Simulation summary

hybrid DFT (HSE06) run on intermetallic NbRu2Zn (Immm, no. 71) finished: calculated bandgap = 0.00 eV
DFT (r2SCAN) run on La2GeS5(100) slab (Pbam, no. 55), 7.7 Å thick finished: calculated bandgap = 0.96 eV
DFT (PBEsol) run on intermetallic V8CrW3 (C2/m, no. 12) finished: calculated bandgap = 0.00 eV
hybrid DFT (HSE06) run on beryllium cadmium telluride BeCd3Te4 (I-42m, no. 121), (100) facet, 12.5 Å thick finished: calculated bandgap = 1.48 eV
DD-RSH-CAM run on delafossite CuInO2 (R-3m, no. 166) finished: calculated bandgap = 2.54 eV
hybrid DFT (HSE06) run on Pt2SSe2Te (P21, no. 4), 2D sheet, number of layers: 1 finished: calculated bandgap = 2.44 eV
N12-SX run on Ga2AlP2Sb(010) slab (Cm, no. 8), 6.0 Å thick finished: calculated bandgap = 0.83 eV
HISS run on intermetallic PdSn(10-10) slab (P63/mmc, no. 194), 14.1 Å thick finished: calculated bandgap = 0.00 eV [measured: bulk PdSn (B31, Pnma): band gap = 0 eV (a metal, no gap)]
PBEsol+SOC run on sodium dysprosium selenide NaDySe2 (R-3m, no. 166), (11-20) facet, 4.1 Å thick (remark: doubtful: the gap is so narrow that the bands may be crossed or inverted) finished: calculated bandgap = 0.05 eV
HISS run on intermetallic Au3Ag2In (Pmmn, no. 59) finished: calculated bandgap = 0.00 eV
DFT (r2SCAN) run on Ta4W3 (Cm), (010) surface, 6.4 Å film finished: calculated bandgap = 0.00 eV
DFT (PBEsol) run on TaWMo2Ge4Si4 (Imm2, no. 44) finished: calculated bandgap = 0.00 eV
PBEsol+DMFT run on lambda-MnO2(001) slab, 6.0 Å thick (remark: not the ground state) finished: calculated bandgap = 1.28 eV [measured: bulk MnO2 (β, P42/mnm): band gap = 0.26 eV]
hybrid DFT (HSE06) run on Ni2Se3 (R-3c), (0001) surface, 5.2 Å film finished: calculated bandgap = 0.00 eV
BEEF-vdW run on intermetallic YScSn(101) slab (P4/nmm, no. 129), 7.7 Å thick finished: calculated bandgap = 0.00 eV
hybrid DFT (HSE06) run on lithium gallium sulfide LiGaS2 (I-42d, no. 122) finished: calculated bandgap = 4.28 eV [measured: LiGaS2 (Pna21): band gap = 3.93 eV (300 K, optical absorption)]
HSEsol run on SnGeTe2S2 (C2) finished: calculated bandgap = 1.11 eV
hybrid DFT (HSE06) run on Co3B (Pnma), (100) surface, 12.7 Å film finished: calculated bandgap = 0.00 eV [measured: bulk Co3B (Pnma): band gap = 0 eV (a metal, no gap)]
hybrid DFT (HSE06) run on Cs2Hg2Br2I3Cl (Pm) (remark: doubtful: it relaxed to a cell whose proportions differ from the given one's by over 8%) finished: calculated bandgap = 3.38 eV
hybrid DFT (HSE06) run on Ag2CdGeSe3Te (Cm) finished: calculated bandgap = 0.74 eV
hybrid DFT (HSE06) run on intermetallic Sr6Rh2Ag(11-20) slab (P-31m, no. 162), 14.7 Å thick finished: calculated bandgap = 0.00 eV
HISS run on SbGaS2Te(010) slab (Cc, no. 9), 13.9 Å thick finished: calculated bandgap = 1.84 eV
TPSS run on Al3GaGe4O14 (P1, no. 1) finished: calculated bandgap = 3.60 eV
hybrid DFT (HSE06) run on indium manganese zirconium sulfide In2MnZr2S6 (C2/m, no. 12), (010) facet, 5.4 Å thick (remark: not the ground state) finished: calculated bandgap = 0.77 eV
hybrid DFT (HSE06) run on magnesium platinum arsenide Mg2Pt5As2 (P4/mmm, no. 123) finished: calculated bandgap = 0.00 eV
hybrid DFT (HSE06) run on CsPO2H2 (Pnma, no. 62) finished: calculated bandgap = 6.67 eV
hybrid DFT (HSE06) run on high-pressure UO3(100) slab, 10.4 Å thick finished: calculated bandgap = 3.68 eV [measured: bulk UO3 (Pm-3m): band gap = 2.17 eV (experimental value quoted from Idriss)]
SCAN+rVV10 run on indium gallium aluminum antimonide InGaAl3Sb5 (R3m, no. 160) finished: calculated bandgap = 0.18 eV
DFT (PBEsol) run on Be6Hg2Mg3ZnTe12 (Cm, no. 8) finished: calculated bandgap = 0.87 eV
DFT (r2SCAN) run on indium scandium oxide InScO3 (R3m, no. 160) finished: calculated bandgap = 2.81 eV
DFT (r2SCAN) run on Mg3Hg2STe4 (Cm) finished: calculated bandgap = 0.76 eV
hybrid DFT (HSE06) run on InAlAsSb (Pmn21), (110) surface, 7.5 Å film finished: calculated bandgap = 1.76 eV